Simulation summary

MgPSb₃Si₂Zn in P1, under uniaxial strain of +0.8% in the [001] direction / DFT (PBEsol) / minimum optical phonon frequency ω_min at the Γ point (imaginary modes negative): 52.39 cm⁻¹
Ti3CoIr2Al6 in Cmmm, at 20 GPa / DFT (PBEsol) / V/N: 12.9 Å3/atom
LaO₃Sc in P6̄m2 / DD-r2SCANH+SOC / theoretical minimum direct band gap: 4.573 eV; vs experiment: LaO3Sc (Pnma): band gap = 6.0 eV (onset of optical conductivity)
FeIn₂RuSc₂ in Amm2 / HSE06 hybrid DFT / longest Ru bond length in the first coordination shell: 2.805 angstrom
HgPd2Cu3 in P-3m1 / rSCAN (remark: doubtful: it includes the strain energy of another functional's geometry) / alloy formation enthalpy from the Pm3̄m parent compounds PdCu and HgCu: -45.71 meV per atom
AlIn₂Zr in I4̄m2 / HSE06 hybrid DFT (remark: without LO-TO splitting) / top zone-centre optical mode: 217 cm⁻¹
AlAs₄GaIn₂ in Amm2 / HISS+SOC / theoretical minimum direct band gap: 1.173 eV
Ca4Au2BiP in P2/m / PET-OMat-S (machine-learned potential) / B_0: 46 GPa
In4AsPSb2 in Cm, +3.6% shear strain between [010] and [100] / HSE06 hybrid DFT / theoretical energy gap: 0.28 eV
CdHg₃Se₃Te in Cm / DFT (PBEsol) / theoretical energy gap: 0.00 eV
TiAu2Cd in Fm-3m / HSE06 hybrid DFT (remark: doubtful: it includes the strain energy of another functional's geometry) / E_f: -0.28 eV atom⁻¹
ClCuO₂Sr₂ in R3̄m / PET-OMAD-S (machine-learned potential) / V/N: 20.7 Å3/atom; vs experiment: ClCuO2Sr2 (P3121): volume = 21.34 Å³/atom (diffraction)
AsAuSb in P3m1 / mBEEF (remark: doubtful) / average Fermi velocity: 9.389 10⁵ m/s
α-PbO2-type GeO₂, +0.75% isotropic strain within the (001) plane / rigid-ion Morse (force field) / V/N: 9.4 Å3/atom; vs experiment: unstrained GeO2 (P42/mnm): volume = 9.20 Å³/atom (diffraction)
CaLa₂O₆Ti in R3 / DFT (PBEsol) (remark: doubtful; without LO-TO splitting) / top zone-centre optical mode: 675 cm⁻¹
BiGaTe₃ in Cmc2₁ / r2SCAN+rVV10 / V/N: 34.7 Å3/atom
Ba2IrNi in R3m / vdW-DF2 / E_f: -0.40 eV atom⁻¹
Ba2RuAlO6 in Fm-3m, +1.5% shear strain between [110] and [001] / HSE12 (remark: not the ground state; without LO-TO splitting) / top zone-centre optical mode: 763 cm⁻¹
HgS₄Te₂Zn₅ in R3 / Stillinger-Weber (force field) / minimum optical phonon frequency ω_min at the Γ point (imaginary modes negative): 73.08 cm⁻¹
AlGd₃O in P4̄m2 / r2SCAN meta-GGA / D(E) averaged from about 0.4 eV below to about 0.4 eV above E_F: 0.532 states/eV per atom / maximum site-projected spin moment: 7.099 Bohr magnetons
Mg4Sn3GeAs8 in P1 / DFT (PBEsol) / directional harmonic mean hole mass ⟨1/m_h*⟩⁻¹: 0.172 m_0 / Hill shear modulus: 21.50 GPa / E_Hill: 56.65 GPa / VRH Poisson's ratio: 0.318 / longitudinal acoustic velocity (polycrystalline average): 4.296 km s⁻¹
Al₃Zn in I4/mmm / SevenNet-0 (machine-learned potential) / V/N: 16.3 Å3/atom
LaPd2Al in R-3m / DFT (PBEsol) / B_0: 93 GPa
Al₃AsGaP₂Sb in Cm / r2SCAN+D3(BJ) / E_f: -0.48 eV atom⁻¹
CsKPdGe2 in P-6m2, +2% biaxial strain in the (10-10) plane / DFT-LDA / minimum optical phonon frequency ω_min at the Γ point (imaginary modes negative): 24.00 cm⁻¹
NaRbTe in P6̄2m / r2SCAN meta-GGA / electron band mass: 0.24 m_0
MnPt in P4/mmm, +0.75% isotropic strain within the (110) plane / WC / D(E) averaged from about 0.4 eV below to about 0.4 eV above E_F: 0.497 states/eV per atom / maximum site-projected spin moment: 3.644 Bohr magnetons; vs experiment: unstrained MnPt (tetragonal, P4/mmm): ordered moment = 4.3 μB (for Mn, 290 K)
Nb₅Ru₃ in P4/mmm / DFT (PBEsol) / minimum optical phonon frequency ω_min at the Γ point (imaginary modes negative): 65.54 cm⁻¹
Al₂Rh₂Sn in P3̄m1 / DFT (PBEsol) / V/N: 16.6 Å3/atom
Mg₂SeTe in I4̄2d / DFT (PBEsol) / V/N: 29.5 Å3/atom
AgGa₃Sc₂ in P3m1 / DFT (PBEsol) / minimum optical phonon frequency ω_min at the Γ point (imaginary modes negative): 104.3 cm⁻¹
Mg₃Se₅Zn₂ in I4̄m2, under uniaxial strain of +3% in the [110] direction / r2SCAN+D3(BJ) / minimum optical phonon frequency ω_min at the Γ point (imaginary modes negative): 50.04 cm⁻¹ / average high-frequency dielectric constant: 5.006 / n_∞ (orientational average): 2.237